Calculated properties

compound  symmetry  case  functional  remark  result  experiment
V2Sn3S10  C2/m  sheet, 1 layer  HSE06+D3(BJ)  -  net spin moment 0.13 μB/atom  -
NbRu2Al  Fm-3m  Bi substituting for Al, 1 in 8  SCAN  doubtful: it includes the strain energy of another functional's geometry  substitution energy E<sub>sub</sub> 4.72 eV  -
MgZr<sub>3</sub>Ni<sub>8</sub>  Cm  neutral Mg-on-Ni antisite (MgNi) (site 4 of 4), supercell size: 36 atoms, reference: pure elements  DFT (PBEsol)  doubtful: it relaxed to a cell whose proportions differ from the given one's by over 8%  formation enthalpy 1.39 eV  -
Sr<sub>2</sub>Ag<sub>3</sub>Zn<sub>4</sub>Sn  P-4m2  neutral vacancy on the Sr sublattice (VSr), supercell size: 30 atoms, reference: pure elements  BEEF-vdW  doubtful: it includes the strain energy of another functional's geometry  formation enthalpy 2.40 eV  -
Fe<sub>2</sub>Co<sub>2</sub>SiGe  Pmn2<sub>1</sub>  -  DFT (PBEsol)  -  computed bandgap energy 0.00 eV  -
ZrCu<sub>2</sub>Ga  P6<sub>3</sub>/mmc  (10-10) surface plane, thickness t = 7.2 Å  DFT (PBEsol)  -  computed bandgap energy 0.00 eV  -
MoAl<sub>4</sub>  Cm  Ge replacing Al (GeAl) (site 1 of 7), sublattice concentration 1/24  r2SCAN+SOC  doubtful: it includes the strain energy of another functional's geometry  substitution energy E<sub>sub</sub> 0.36 eV  -
Ba3SrIn4P4  I4mm  -  SCAN+rVV10  doubtful: it includes the strain energy of another functional's geometry  formation enthalpy -0.83 eV per atom  -
CrPd<sub>4</sub>Au<sub>4</sub>  I4/mmm  -  DFT (r2SCAN)  not the ground state  D(E) averaged from about 0.4 eV below to about 0.4 eV above E<sub>F</sub> 0.672 states/eV per atom; spin polarisation in the vicinity of the Fermi level 36.91 %; largest local magnetic moment (spin contribution) 3.585 Bohr magnetons  -
Li<sub>2</sub>SrAg<sub>2</sub>P<sub>2</sub>  R-3m  -  DFT (r2SCAN)  -  D(E) averaged from about 0.4 eV below to about 0.4 eV above E<sub>F</sub> 0.075 states/eV per atom  -
UV<sub>2</sub>O<sub>6</sub>  P-31m  -  LDA+U  -  net spin moment 0.44 μB/atom  -
LaTa4O12  Im-3m  Nb substituting for Ta, 1 in 8  hybrid DFT (HSE06)  -  D(E) averaged from about 0.4 eV below to about 0.4 eV above E<sub>F</sub> 0.262 states/eV per atom  -
LaZrTe<sub>3</sub>  C2/m  (100) surface plane, thickness t = 12.6 Å  DFT (PBEsol)  -  D(E) averaged from about 0.2 eV below to about 0.2 eV above E<sub>F</sub> 0.619 states/eV per atom  -
ordered Hf<sub>0.75</sub>Zr<sub>0.25</sub>C  P4/mmm  neutral H interstitial (H<sub>i</sub>), supercell size: 32 atoms, reference: pure elements  DFT (r2SCAN)  -  formation enthalpy 0.78 eV  -
ZrMoSeTe3  P3m1  -  DFT (r2SCAN)  -  D(E) averaged from about 0.4 eV below to about 0.4 eV above E<sub>F</sub> 0.315 states/eV per atom  -
Sc<sub>6</sub>Sn<sub>2</sub>O  Fm-3m  -  hybrid DFT (HSE06)  -  D(E) averaged from about 0.2 eV below to about 0.2 eV above E<sub>F</sub> 0.967 states/eV per atom  -
La<sub>5</sub>Ru<sub>3</sub>Ga<sub>2</sub>  I2<sub>1</sub>3  Pb replacing Ga (PbGa), sublattice concentration 1/8  PET-OMat-S (machine-learned potential)  -  substitution energy E<sub>sub</sub> 0.61 eV  -
MgIrCoAl  F-43m  (110) surface, 16.8 Å film  DFT (r2SCAN)  doubtful  D(E) averaged from about 0.2 eV below to about 0.2 eV above E<sub>F</sub> 0.374 states/eV per atom; spin polarisation in the vicinity of the Fermi level -14.15 %; largest local magnetic moment (spin contribution) 1.645 Bohr magnetons  -
Sc<sub>4</sub>SiSe<sub>3</sub>  I4/mmm  (100) surface plane, thickness t = 13.5 Å  DFT (LDA)  -  WF 3.67 eV  -
Ir2CoNiAl4  P4/mmm  neutral Al-on-Ni antisite, 32-atom cell  DFT (r2SCAN)  -  D(E) averaged from about 0.4 eV below to about 0.4 eV above E<sub>F</sub> 0.295 states/eV per atom; spin polarisation in the vicinity of the Fermi level 25.97 %; total magnetization of the cell 3.755 Bohr magnetons; largest local magnetic moment (spin contribution) 1.077 Bohr magnetons  -
FeCo<sub>2</sub>B  -  (010) thin film, thickness ~10 Å, Ni replacing the outermost Co atoms  hybrid DFT (HSE06)  -  computed bandgap energy 0.00 eV  -
CaTi<sub>2</sub>O<sub>4</sub>  Cmcm  -  SevenNet-l3i5 (machine-learned potential)  -  average volume per atom 11.0 Å³/atom  volume 10.87 Å³/atom (diffraction)
Zn8SSe7  P3m1  neutral Zn vacancy (site 3 of 8), 48-atom cell  r2SCAN+D3(BJ)-ATM  doubtful: the moment doesn't fit the electron count, so bands are partly filled on this k-mesh  total magnetization of the cell 0.687 Bohr magnetons; largest local magnetic moment (spin contribution) 0.092 Bohr magnetons  -
monoclinic TaTe<sub>2</sub>  C2/m  I replacing Te (ITe) (site 2 of 3), sublattice concentration 1/18  rVV10  doubtful: the cells may differ in a second way, such as a distortion that only some of them made, so their differences needn't come from the stated change  substitution energy E<sub>sub</sub> -0.57 eV  -
Y<sub>2</sub>ScIn<sub>2</sub>  P4/mbm  (100) surface plane, thickness t = 15.6 Å  BEEF-vdW  -  D(E) averaged from about 0.2 eV below to about 0.2 eV above E<sub>F</sub> 1.163 states/eV per atom  -
K<sub>2</sub>CuP  Cmcm  neutral vacancy on the Cu sublattice (VCu), supercell size: 32 atoms, reference: pure elements  SevenNet-l3i5 (machine-learned potential)  -  formation enthalpy 0.95 eV  -
Ta<sub>3</sub>MoS<sub>7</sub>Se  R3m  neutral N interstitial (N<sub>i</sub>), supercell size: 36 atoms, reference: pure elements  DFT (LDA)  doubtful: it includes the strain energy of another functional's geometry  formation enthalpy 0.40 eV  -
TiV2  Fd-3m  W substituting for Ti, 1 in 8  PET-OMAD-S (machine-learned potential)  -  substitution energy E<sub>sub</sub> -0.28 eV  -
TiNi<sub>6</sub>Ge<sub>6</sub>  P6/mmm  (10-11) surface plane, thickness t = 11.3 Å  DFT (r2SCAN)  doubtful: it includes the strain energy of another functional's geometry  surface energy per unit area 1.39 J/m²  -
ordered W<sub>0.4</sub>Mo<sub>0.6</sub>Se<sub>2</sub>  Cm  freestanding sheet, layer count 1  HSE06+D3(BJ)  doubtful: it includes the strain energy of another functional's geometry  formation enthalpy -0.53 eV per atom  -
Sc<sub>15</sub>MoN<sub>16</sub>  Im-3m  -  BEEF-vdW  -  D(E) averaged from about 0.4 eV below to about 0.4 eV above E<sub>F</sub> 0.203 states/eV per atom  -
FeIrPt6  I4/mmm, No. 139  -  DFT (r2SCAN)  -  second-order elastic constant C<sub>13</sub> 206.3 GPa; second-order elastic constant C<sub>33</sub> 369.7 GPa; second-order elastic constant C<sub>44</sub> 107.8 GPa; largest local magnetic moment (spin contribution) 3.559 Bohr magnetons; Hill-averaged Poisson ratio 0.334; polycrystalline longitudinal elastic wave velocity v<sub>l</sub> 4.495 km/s  -